InAl₃As₄ (P4̄3m) was studied in HSE06 hybrid DFT, where its calculated lowest direct bandgap equals 2.191 eV.
B1 SrS (uniaxial [001] strain of -0.5%) was studied in HSE06@PBE, where its calculated lowest direct bandgap equals 3.974 eV. When unstrained SrS (NaCl structure, Fm-3m) is measured, the smallest direct gap is 4.83 eV (2 K, at X).
BP (P6̄m2) was studied in HSE06 hybrid DFT, where its calculated lowest direct bandgap equals 1.250 eV. In the lab, BP (F-43m) shows a smallest direct gap of 4.25 eV (film, photo- and electroreflectance).
wurtzite CdTe (P6₃mc) was studied in HSE06@PBE, where its calculated lowest direct bandgap equals 1.375 eV. When CdTe (P63mc) is measured, the band gap is 1.47 eV (film, UV-Vis absorption).
Within mBJ, fluorite CdF2 (Fm-3m) (+1.5% biaxial strain in the (001) plane) is found to have a calculated lowest direct bandgap of 6.989 eV. In experiments on unstrained CdF2 (Fm-3m), the smallest direct gap is 8.7 eV.
KLaTe₂ (R3̄m) was studied in GW (G0W0@PBEsol), where its calculated lowest direct bandgap equals 3.150 eV.
Within HSE06 hybrid DFT, B₂NP (P3m1) (at a pressure of 1.5 GPa) is found to have a calculated lowest direct bandgap of 1.940 eV.
Within GGA-PBEsol, defect chalcopyrite CdGa₂S₄ (at a pressure of 3 GPa) is found to have a calculated lowest direct bandgap of 2.287 eV. As measured, CdGa2S4 (I-4) at ambient pressure has a smallest direct gap of 3.44 eV (optical absorption).
Within r2SCAN meta-GGA, rock salt MgSe (uniaxial [110] strain of +3%) is found to have a calculated lowest direct bandgap of 3.107 eV. When unstrained MgSe (zinc blende, F-43m) is measured, the band gap is 4.05 eV (300 K).
Cs₂AuSbCl₆ (Fm3̄m) (keeping the Cs₂AgSbCl₆ lattice) was studied in HSE06 hybrid DFT, where its calculated lowest direct bandgap equals 2.317 eV.
GaAs was studied in HSE06@PBE, where its calculated lowest direct bandgap equals 1.251 eV. As measured, it has a band gap of 1.43 eV (zincblende).
wurtzite GaP was studied in GGA-PBE, where its calculated lowest direct bandgap equals 1.270 eV. Measurements on GaP (wurtzite, P63mc) find a band gap of 2.13 eV (nanostructure, 4 K).